| Crystal | Symmetry | System | Functional | Theoretical band gap [eV] | measured |
|---|---|---|---|---|---|
| monoclinic Pb5O4 | C2/m, monoclinic | - | r2SCAN+rVV10 | 0.00 | - |
| triclinic BeB2O4 | P-1, triclinic | - | DFT-HSE06 | 9.45 | - |
| Ba2Mn(OH)6 | P21/c | - | r2SCAN+U | 3.00 | - |
| monoclinic Hg2ZnSe2I2 | C2, monoclinic | - | DFT-HSE06 | 2.08 | - |
| LaHfFe2 | I4/mmm | - | DFT-r2SCAN | 0.00 | - |
| monoclinic Li3C2Br | Cm, monoclinic | - | DFT-HSE06 | 4.75 | - |
| Cs8Ga7TcO16(OH)4 | P1 | - | DFT-HSE06 | 2.93 | - |
| cubic Fr3ScF6 | Fm-3m, cubic | - | DFT-HSE06 | 7.49 | - |
| monoclinic Ti8C3N4 | C2/m, monoclinic | - | DFT-r2SCAN | 0.00 | - |
| triclinic zinc pyrovanadate | P-1, triclinic | - | DFT-HSE06 | 4.32 | - |
| cubic TiVF6 | Fm-3m, cubic | - | DFT-r2SCAN | 0.51 | - |
| monoclinic VCu3P2 | C2/m, monoclinic | - | r2SCAN+rVV10 | 0.00 | - |
| kappa-alumina | - | spin polarisation off | DFT-r2SCAN | 5.99 | Al2O3 (α, R-3c): band gap 8.8 eV (direct) |
| orthorhombic MoAgAsS | Pmn21, orthorhombic | - | DFT-HSE06 | 0.35 | - |
| Mn3CrO6 | Ia-3 | - | DFT-r2SCAN | 0.89 | - |
| α-magnesium nitride | - | - | DFT-r2SCAN | 2.22 | band gap 2.8 eV |
| tetragonal calcium fluoride | I41/amd, tetragonal | - | an optimally tuned hybrid | 12.45 | CaF2 (Fm-3m): band gap 12.0 eV |
| Zr2IrSn | P-1 | - | DFT-r2SCAN | 0.00 | - |
| orthorhombic Be2(BO3)(NO3) | Pma2, orthorhombic | - | DFT-r2SCAN | 4.34 | - |
| orthorhombic nickel ferrite | I212121, orthorhombic | - | DFT-HSE06 | 3.02 | - |
| hexagonal calcium sulfate | P-6, hexagonal | - | DD-r2SCANH | 6.79 | - |
| monoclinic Mn2O(AsO4) | C2/c, monoclinic | - | DFT-r2SCAN | 0.46 | - |
| orthorhombic (KrF2)(ClF5) | P212121, orthorhombic | - | DFT-HSE06 | 5.15 | - |
| monoclinic HfO(C2O4) | C2/c, monoclinic | - | r2SCAN+rVV10 | 3.80 | - |